Task: estimate the DFT-HSE06 result for AlB4P5 [#44].
Answer: calculated energy band gap 1.2 eV

Q: What does r2SCAN+SOC give for L10 RhV (under uniaxial strain of -1% in the [100] direction)?
A: The near-Fermi-level density of states (DOS, window half-width ≈ 0.2 eV) is 1.030 states/eV per atom, the avg. Fermi velocity v_F is 4.605 10⁵ m/s, the ΔE vs. the undeformed cell is 1.387 meV atom⁻¹ and the uniaxial stress σ (positive in tension) is -3.592 GPa.

Q: What does DFT-PBEsol give for RhKF6 [#148]?
A: The net magnetization is 0.2 Bohr magnetons per atom.

Task: estimate the r2SCAN+D3(BJ)-ATM result for C2N2S2Se [#62].
Answer: electron effective mass m* 0.79 m_e

Task: estimate the DFT-r2SCAN result for Al3Ga3P2Sb4 [#8].
Answer: V/N 26 Å^3/atom

Task: estimate the DFT-PBEsol result for GaAlAg4Y6 [#12] (+2.4% (010) biaxial strain, out-of-plane dimension fixed).
Answer: near-Fermi-level density of states (DOS, window half-width ≈ 0.4 eV) 0.861 states/eV per atom, ΔE vs. the undeformed cell 13.09 meV atom⁻¹ and average of the two in-plane principal stresses (tension taken as positive) 3.542 GPa

Q: What does GW (G₀W₀@PBEsol) give for rhombohedral double perovskite TaBiBa2O6 (external pressure of 4 GPa)?
A: The calculated smallest direct gap is 3.510 eV and the median energy of optical excitations is 8.163 eV.
When TaBiBa2O6 (R-3) is measured, the band gap is 3.2 eV (film, 40 nm, optical absorption).

Task: estimate the DFT-PBEsol result for Al2Ga3PSb4 [#160] (under uniaxial strain of -1.2% in the [11-20] direction).
Answer: V/N 27 Å^3/atom

Task: estimate the TASK result for GeAs4S7 [#164].
Answer: directionally averaged hole effective mass (harmonic mean) 0.811 m_e

Task: estimate the DFT-PBEsol result for PdIrCo2 [#11].
Answer: near-Fermi-level density of states (DOS, window half-width ≈ 0.2 eV) 1.214 states/eV per atom, spin polarization near the Fermi level -19.37 % and highest spin moment of any atom 1.844 Bohr magnetons

Task: estimate the N12-SX result for NaCsBr2 [#129] (+1.5% (001) biaxial strain, out-of-plane dimension fixed).
Answer: calculated smallest direct gap 5.123 eV

Task: estimate the DFT-PBEsol result for Pt4Ir [#71].
Answer: V/N 15 Å^3/atom

Q: What does DFT-r2SCAN give for Ni7Mo [#225] (biaxial ε_∥ = -3%, (001) plane)?
A: The ρ_calc is 9.705 g/cm^3, the average nearest-neighbor distance is 2.429 Å, the smallest first-neighbour distance of molybdenum is 2.429 Å, the longest Mo bond length in the first coordination shell is 2.515 Å and the strain component in the direction normal to (001) is 3.795 %.

Q: What does AM05 give for Ga4HfSc [#216]?
A: The V/N is 17 Å^3/atom.

Task: estimate the HSE06+D3 result for C8H8OS2 [#2].
Answer: unit-cell edge length a 6.917 Å, lattice constant b 7.911 Å, c 8.096 Å, ρ_calc 1.523 g/cm^3 and average nearest-neighbor distance 1.211 Å

Q: What does DFT-PBEsol give for TaLaP2 [#166]?
A: The elastic constant C13 is 99.98 GPa, the elastic constant C33 is 200.8 GPa, the elastic constant C44 is 110.5 GPa, the Poisson's ratio (Voigt–Reuss–Hill average) is 0.275, the aggregate compressional wave velocity V_P is 5.234 km/s and the aggregate shear-wave velocity V_S is 2.916 km/s.

Task: estimate the PBEsol+DMFT result for C11H15CuCl2N2O2 [#1] (external pressure of 2 GPa).
Answer: maximum dynamically screened moment of a d shell in the paramagnetic state 0.040 Bohr magnetons and max. d-shell μ_inst 0.740 Bohr magnetons

Task: estimate the DFT-r2SCAN result for TiAlO3 [Pnma] (+3% biaxial strain in the (001) plane).
Answer: near-Fermi-level density of states (DOS, window half-width ≈ 0.4 eV) 0.238 states/eV per atom, spin polarization near the Fermi level 99.90 %, highest spin moment of any atom 0.928 Bohr magnetons, ΔE vs. the undeformed cell 23.68 meV atom⁻¹ and average of the two in-plane principal stresses (tension taken as positive) 13.70 GPa

Task: estimate the DFT-r2SCAN result for SnCuHf [#62].
Answer: ρ_calc 11.00 g/cm^3, average nearest-neighbor distance 2.681 Å, unit-cell edge length a 6.499 Å, lattice constant b 4.346 Å, c 7.713 Å and average distance from the Sn site to its 9 nearest neighbors 2.824 Å

Task: estimate the PET-OMAD-S (machine-learned potential) result for WNbZr [#74].
Answer: min. optical phonon freq. at Γ (imag. as negative) 113.0 cm^-1

Task: estimate the DFT-PBEsol result for ZrCoMnSi2 [#119].
Answer: net magnetization 0.3 Bohr magnetons per atom

Task: estimate the DFT (LDA) result for Ga4Ca3Si2 [#12] (under uniaxial strain of -2% in the [100] direction).
Answer: near-Fermi-level density of states (DOS, window half-width ≈ 0.2 eV) 0.302 states/eV per atom

Task: estimate the DFT (LDA) result for V4Hf3N7 [#12].
Answer: near-Fermi-level density of states (DOS, window half-width ≈ 0.4 eV) 0.344 states/eV per atom

Q: What does PET-OMAD-S (machine-learned potential) give for AuPd2Sr4 [#166]?
A: The G_Hill is 16.48 GPa, the E_VRH is 42.73 GPa, the elastic constant C11 is 55.99 GPa, the elastic constant C12 is 24.73 GPa, the elastic constant C13 is 24.95 GPa and the elastic constant C33 is 53.05 GPa.